Simulation summary

Within PBEsol, AuCu3-type LaSn$_{3}$ (remark: doubtful) is found to have a density of states within about 0.2 eV of the Fermi level of 0.583 states/eV per atom and a mean Fermi velocity of 5.644 10⁵ m/s.
Within r²SCAN, WTi$_{3}$Si$_{4}$ [Pmm2] (at a pressure of 8 GPa) is found to have a volume of 14.1 Å³/atom.
LiTl$_{2}$Bi$_{3}$Se$_{6}$ [C2/m] (under biaxial strain of +1.5% in the (010) plane) was studied in PBE, where its energy relative to the unstrained cell equals 2.424 meV/atom and its mean in-plane stress, positive in tension equals 0.926 GPa.
Within r²SCAN, tetragonal PbTiO$_{3}$ [P4mm] (at a pressure of 16 GPa) is found to have a hole mass (harmonic mean over directions) of 0.423 m_e.
As measured, LaAlO3 (R-3c) at ambient pressure has a band gap of 5.6 eV (single crystal, optical measurement). rhombohedral LaAlO$_{3}$ [R$\bar{3}$c] (at a pressure of 3 GPa) was studied in r²SCAN, where its calculated band gap equals 4.55 eV.
Within r2SCAN+D3(BJ), AlB$_{7}$As$_{8}$ [Fmm2] is found to have a volume of 19.3 Å³/atom.
Within PET-OMAD-S (machine-learned potential), Cs$_{4}$AgInH$_{8}$ [Cmmm] is found to have a shear modulus (Hill average) of 5.83 GPa, a Young's modulus (Hill average) of 14.92 GPa, a Poisson's ratio (Hill average) of 0.280, a longitudinal speed of sound in a polycrystal of 2.269 km/s, a transverse speed of sound in a polycrystal of 1.255 km/s and an elastic Debye temperature of 143.5 K.
Within WC, HfVN2 [R-3m] (remark: doubtful: it includes the strain energy of another functional's geometry) is found to have a formation energy of -1.45 eV/atom.
ordered Mo$_{0.5}$W$_{0.5}$N [P3m1] was studied in WC, where its density of states within about 0.4 eV of the Fermi level equals 0.556 states/eV per atom.
SnGe2SiO8 [C2] was studied in PBEsol, where its formation energy equals -1.84 eV/atom.
Within GW (G0W0 from PBE), HfSSe [C2/m] (at 1.5 GPa) (remark: doubtful: the step to a band edge, which was taken from another method's bands, may not hold here) is found to have a calculated band gap of 0.80 eV.
Experimentally, SnO (P4/nmm) has a formation enthalpy of -68.4 kcal/mol (single crystal, 298 K). SnO [Pmn2$_{1}$] was studied in r²SCAN (remark: doubtful: it includes the strain energy of another functional's geometry), where its formation energy equals -1.30 eV/atom.
Au$_{2}$NiSn [F$\bar{4}$3m] was studied in r²SCAN, where its density of states within about 0.2 eV of the Fermi level equals 0.497 states/eV per atom and its mean Fermi velocity equals 7.038 10⁵ m/s.
SnGeO$_{3}$ [C2/m] (under biaxial strain of -0.75% in the (001) plane) was studied in PBE0@PBE, where its calculated band gap equals 1.87 eV.
Within PBEsol, rock-salt AgCl [Fm-3m] (+1.6% biaxial strain in the (111) plane) is found to have an energy relative to the unstrained cell of 0.774 meV/atom and a mean in-plane stress, positive in tension of 0.408 GPa.
Within LDA, LiPbGe [P6$_{3}$/mmc] (remark: doubtful: the cell is unstable against strain in DFT) is found to have an elastic constant C11 of 60.48 GPa, an elastic constant C12 of 83.39 GPa, an elastic constant C13 of 10.76 GPa, an elastic constant C33 of 96.59 GPa and an elastic constant C44 of 8.22 GPa.
ordered HgS$_{0.5}$Se$_{0.5}$ [R3m] was studied in PBE+D3(BJ), where its formation energy equals -0.22 eV/atom.
CsPbBr$_{3}$ [Amm2] was studied in HSE06@PBE (remark: doubtful: the k-mesh, or the interpolation on it, may be too coarse), where its calculated smallest direct gap equals 2.550 eV.
Measurements on WSnO4 (Pnna) find a = 5.627, b = 11.649, c = 4.997 Å (diffraction, on the paper's own axes). WSnO$_{4}$ [Pnna] was studied in PBEsol, where its lattice constant a equals 5.580 Å, its lattice constant b equals 11.74 Å, its lattice constant c equals 4.981 Å, its density equals 7.459 g/cm³, its mean distance to the nearest neighbour equals 1.912 Å and its shortest distance from Sn to its first shell of neighbours equals 2.190 Å.
Experiment gives MgB2 (P6/mmm) a volume of 9.68 Å³/atom (diffraction). AlB2-type MgB2 [P6/mmm] was studied in r²SCAN, where its volume equals 9.5 Å³/atom.
Within PBE, KLaRu$_{2}$O$_{6}$ [P4/mmm] (uniaxial strain ε = +1.2% along [001]) is found to have a volume of 12.4 Å³/atom.
When SnTiO3 (R-3) is measured, the highest zone-centre phonon is 706 cm⁻¹ (powder, 300 K, Raman). ilmenite-type SnTiO$_{3}$ [R$\bar{3}$] was studied in PBEsol (remark: without LO-TO splitting), where its highest zone-center phonon frequency equals 683 cm-1.
Within PBE, IrPtGeSi [Pm] (+0.5% biaxial strain in the (010) plane) is found to have a longest distance from Ge to its first shell of neighbours of 2.955 Å and a strain normal to the (010) plane of -0.512 %.
Within SevenNet-0 (machine-learned potential), K$_{2}$Li$_{8}$TaNbO$_{10}$ [P1] (under biaxial strain of +0.8% in the (010) plane) is found to have a volume of 11.5 Å³/atom.
Ga$_{2}$InP$_{3}$ [P3m1] was studied in PBEsol (remark: without LO-TO splitting), where its highest zone-center phonon frequency equals 369 cm-1.
Within PET-OMAD-S+D3(BJ) (machine-learned potential), ordered GaTe$_{0.25}$Se$_{0.75}$ [P3m1] (remark: without LO-TO splitting) is found to have a highest zone-center phonon frequency of 301 cm-1.
Within PBEsol, MgSnO$_{3}$ [R32] (uniaxial strain ε = +1.2% along [11$\bar{2}$0]) is found to have a volume of 11.4 Å³/atom.
Within PET-OMat-S (machine-learned potential), NbTi$_{3}$O$_{8}$ [C2/m] (under biaxial strain of +1.5% in the (001) plane) is found to have a volume of 11.2 Å³/atom.
Within HSE06@PBE, NaLiNb2O6 [R3] is found to have a calculated smallest direct gap of 5.984 eV.
IrRhCo$_{2}$ [Cm] was studied in optB86b-vdW, where its net magnetic moment equals 0.55 μB/atom.
Al$_{2}$InN$_{3}$ [P$\bar{3}$m1] was studied in HSEsol, where its calculated band gap equals 3.79 eV.
TaNbAsP [Imm2] (under biaxial strain of +0.75% in the (001) plane) was studied in r²SCAN, where its longest distance from Nb to its first shell of neighbours equals 2.622 Å and its strain normal to the (001) plane equals -0.683 %.